Computed values

[SCAN] HfAg (P4/nmm): cell volume per atom = 18.9 Å³/atom
[vdW-DF3-opt2] Zr5Pb3 (P63/mcm): cell volume per atom = 23.3 Å³/atom [experiment: volume 23.04 Å³/atom (diffraction)]